Calculated properties

When monoclinic Ge2CdZnO4 [Pm] is calculated with PBE, the average volume per atom is 15.5 Å³ per atom.

We ran PBEsol on orthorhombic Zr2BiKO6 [Pmm2] (at 7.5 GPa) and found that its average volume per atom is 13.6 Å³ per atom.

When monoclinic TaY2NO8 [Cm] is calculated with MACE-MPA-0 (machine-learned potential), the average volume per atom is 12.9 Å³ per atom.

When cubic CuCdPdSr [F-43m] is calculated with SevenNet-0 (machine-learned potential), the average volume per atom is 21.4 Å³ per atom.

When orthorhombic AlIn4Sb5 [Imm2] is calculated with PET-OMAD-S (machine-learned potential), the average volume per atom is 33.4 Å³ per atom.

We ran PBEsol on rhombohedral HfSnPb2O6 [R3m] and found that its average volume per atom is 14.0 Å³ per atom.

When tetragonal SbTe4 [P4/mcc] is calculated with PET-OMAD-S (machine-learned potential), the average volume per atom is 30.9 Å³ per atom.

We ran CHGNet 0.3.0 (machine-learned potential) on rhombohedral Al2YLaS6 [R32] ((0001) in-plane biaxial strain of +1.2%) and found that its average volume per atom is 20.4 Å³ per atom.

When trigonal Ga3InSe3S [P3m1] (ε_[1-100] = +1.5%, uniaxial) is calculated with r2SCAN+rVV10, the average volume per atom is 25.1 Å³ per atom.

We ran PBE+D3(BJ) on ZnIn6SiN8 [P3m1] and found that its average volume per atom is 14.3 Å³ per atom.

We ran PBE+D3(BJ) on rhombohedral Cd2AsBr [R3m] and found that its average volume per atom is 30.8 Å³ per atom.

When rhombohedral SnSb2Te4 [R-3m] is calculated with rev-vdW-DF2, the average volume per atom is 32.7 Å³ per atom. In experiments on it, the volume is 31.94 Å³/atom (diffraction).

When monoclinic Ge6SeTe5 [Cm] ((001) in-plane biaxial strain of +2%) is calculated with PET-OMat-S (machine-learned potential), the average volume per atom is 28.3 Å³ per atom.

We ran PBE+D3(BJ) on orthorhombic AlB5As6 [Amm2] and found that its average volume per atom is 18.6 Å³ per atom.

When orthorhombic SnSi3O8 [Cmmm] (ε_[001] = -2.4%, uniaxial) is calculated with LDA, the average volume per atom is 8.6 Å³ per atom.

We ran PBE on orthorhombic Ga3P2As [F222] and found that its average volume per atom is 21.8 Å³ per atom.

We ran r2SCAN on orthorhombic TiZrHfN3 [Imm2] (ε_[100] = -0.8%, uniaxial) and found that its average volume per atom is 11.1 Å³ per atom.

When rhombohedral NaKF2 [R-3m] is calculated with PBEsol, the average volume per atom is 15.4 Å³ per atom.

When Ta4RuN5 [P-6m2] is calculated with PET-OMat-S (machine-learned potential), the average volume per atom is 10.9 Å³ per atom.

When monoclinic B5AlSb6 [Cm] is calculated with PBE, the average volume per atom is 20.5 Å³ per atom.

When cubic Pb2FeTaO6 (lead ferrotantalate) [Fm-3m] (FM spin arrangement) is calculated with r2SCAN, the average volume per atom is 12.8 Å³ per atom.

We ran PBEsol on orthorhombic Ni4PdCoFe2 [Pmmm] and found that its average volume per atom is 11.2 Å³ per atom.

When orthorhombic NbW2TiC4 [Pmm2] is calculated with PBEsol, the average volume per atom is 10.6 Å³ per atom.

When Mn2SeTe [P-6m2] (-3.6% uniaxial strain along [0001]) is calculated with SevenNet-l3i5 (machine-learned potential), the average volume per atom is 21.2 Å³ per atom.